Simulation summary

crystal & space group & case & functional & remark & result & observed \\
\hline
AuIn$_{2}$ & Fm-3m & - & GGA-PBE & - & enthalpy of formation -0.25 eV/atom & formation enthalpy -18 kcal/mol (298.15 K) \\
InBN$_{2}$ & P-4m2 & - & PET-OMAD-S (machine-learned potential) & - & elastic stiffness coefficient c$_{44}$ 127.2 GPa; Poisson's ratio (Voigt–Reuss–Hill average) 0.268; v$_{L}$ (polycrystal) 7.588 km/s; speed of sound (shear waves, polycrystal) 4.272 km/s; θ$_{D}$^el 658.3 K & - \\
B1 ScN & - & external pressure of 6 GPa & PET-OMAD-S (machine-learned potential) & - & G$_{VRH}$ 178.2 GPa; modulus of elasticity (Hill average) 421.6 GPa; elastic stiffness coefficient c$_{11}$ 471.3 GPa; elastic stiffness coefficient c$_{12}$ 96.26 GPa; elastic stiffness coefficient c$_{44}$ 172.3 GPa; Poisson's ratio (Voigt–Reuss–Hill average) 0.182 & - \\
cubic BP & - & - & GGA-PBEsol & - & harmonic mean of the directional hole effective masses 0.279 m₀; G$_{VRH}$ 163.3 GPa; modulus of elasticity (Hill average) 370.7 GPa; elastic stiffness coefficient c$_{11}$ 346.3 GPa; elastic stiffness coefficient c$_{12}$ 80.87 GPa & shear modulus 136 GPa, Young's modulus 324 GPa, C11 354 GPa (single crystal, picosecond interferometry at room temperature), C12 100 GPa (zincblende, 298 K, Brillouin scattering) \\
PbZn$_{2}$S$_{2}$Se & I-4m2 & - & GGA-PBEsol & doubtful & electron effective mass m* 0.55 m₀ & - \\
antifluorite Na$_{2}$Te & - & external pressure of 4 GPa & PET-OMat-S (machine-learned potential) & - & cell volume per atom 28.3 Å^3/atom & Na2Te (Fm-3m) at ambient pressure: volume 32.60 Å³/atom (diffraction) \\
InAlN$_{2}$ & R3m & (0001) in-plane biaxial strain of +0.8% & HSE06@PBE & - & calculated minimum direct band gap 1.914 eV & Al0.5In0.5N (alloy, wurtzite, P63mc): optical gap 2.56 eV (film, sputtered on sapphire, degenerate n-type 10^20-10^21 cm-3, Burstein-Moss shifted) \\
Al$_{3}$PAs$_{2}$ & P3m1 & - & PET-OMat-S+D3(BJ) (machine-learned potential) & - & elastic stiffness coefficient c$_{44}$ 36.17 GPa; Poisson's ratio (Voigt–Reuss–Hill average) 0.274; empirical-model Hv 6.227 GPa; v$_{L}$ (polycrystal) 6.330 km/s; speed of sound (shear waves, polycrystal) 3.530 km/s; θ$_{D}$^el 418.3 K & - \\